{"compound": "InSb2Se4Br", "space_group": "C2/m", "method": "PBE0", "lattice constant a [Å]": 21.501, "lattice constant b [Å]": 4.004, "lattice constant c [Å]": 12.511, "cell angle β [degrees]": 120.38, "measured": "a = 20.772, b = 4.002, c = 11.939 Å (293 K, X-ray diffraction, on the paper's own axes)"}
{"compound": "K3SmGa3B12S12I", "space_group": "P6322", "system": "at the r²SCAN equilibrium geometry", "method": "an optimally tuned hybrid", "remark": "4f levels left out", "calculated band gap [eV]": 4.36, "measured": "optical gap 2.35 eV (diffuse reflectance)"}
{"compound": "rock-salt sodium chloride", "method": "r²SCAN+D4", "volume [Å³/atom]": 21.8, "measured": "volume 22.42 Å³/atom (295 K, diffraction)"}
{"compound": "SrGeO3", "space_group": "Pm-3m", "method": "HSE06+D3", "isotropic shear modulus [GPa]": 146, "isotropic Young's modulus [GPa]": 355, "isotropic Poisson's ratio": 0.215, "elastic constant C11 [GPa]": 362, "elastic constant C12 [GPa]": 130, "elastic constant C13 [GPa]": 130}